Formula, Space group, Theory, Incompressibility [GPa], experiment
Mg2ZnSb6 (magnesium zinc antimonide), No. 98, r2SCAN+rVV10, 36, -
Co6MgGe2Si4, No. 191, PBEsol, 197, -
Ca5La3Cu8O16 (calcium lanthanum copper oxide), No. 123, r2SCAN+U, 137, -
Pt2TiO4 (platinum titanium oxide), No. 141, r2SCAN+U, 112, -
Mo2N (molybdenum nitride), No. 141, r2SCAN, 319, Mo2N (phase not stated): bulk modulus = 301 GPa
ScAl3N4, P63mc, r2SCAN, 190, -
BaSrBiI, R3m, r2SCAN+rVV10, 23, -
MgMnSe2, P-4m2, r2SCAN, 51, -
Ag2CdP8 (silver cadmium phosphide), No. 14, r2SCAN+rVV10, 72, -
FeGa, P4/mmm, r2SCAN, 142, -
Ti5Si3 (titanium silicide), No. 140, r2SCAN, 150, "Ti5Si3 (P63/mcm): bulk modulus = 140 GPa (single crystal, Hill average of elastic constants measured by resonance)"
TaO2 (tantalum oxide), No. 12, r2SCAN+rVV10, 200, -
Li2CuSb (lithium copper antimonide), No. 63, r2SCAN, 39, -
Pb7Mn4O15, Pc, r2SCAN+U, 66, -
HgBa2TeO6, No. 225, r2SCAN+rVV10, 126, -
Cu2SiO4, No. 141, r2SCAN+U, 115, -
CuReO4 (copper rhenium oxide), No. 82, r2SCAN+U, 2, "CuReO4 (I41cd): bulk modulus = 26 GPa (295 K, synchrotron X-ray diffraction in a diamond anvil cell with helium)"
Na4Li3Mo3O12Cl, P-43n, r2SCAN, 33, -
β-Sr2SiO4, No. 14, r2SCAN, 92, -
Ni3As (nickel arsenide), No. 82, r2SCAN, 189, -
CuBeAlO3 (copper beryllium aluminum oxide), No. 160, r2SCAN, 199, -
MgNiO3 (magnesium nickel oxide), No. 148, r2SCAN+U, 187, -
Cu2NiTiO4, C2/m, r2SCAN+U, 151, -
NaSbTeO6, No. 150, r2SCAN+rVV10, 120, -
Cu4CdZnP16, P-1, r2SCAN+rVV10, 84, -
AgBiO2 (silver bismuth oxide), No. 11, r2SCAN, 45, -
InZn2PSe2, No. 160, r2SCAN+rVV10, 67, -
Rh-Al compound Rh13Al2, No. 2, r2SCAN, 258, -
rhombohedral Sb2Te3, R-3m, r2SCAN+D4, 28, bulk modulus = 40 GPa (equation of state with B' = 4.0)
Ba2ErCl7 (barium erbium chloride), No. 14, r2SCAN+rVV10, 37, -
Co3Al3Si4 (cobalt aluminum silicide), No. 229, r2SCAN, 160, -
Na3MgAs (sodium magnesium arsenide), No. 129, r2SCAN, 16, -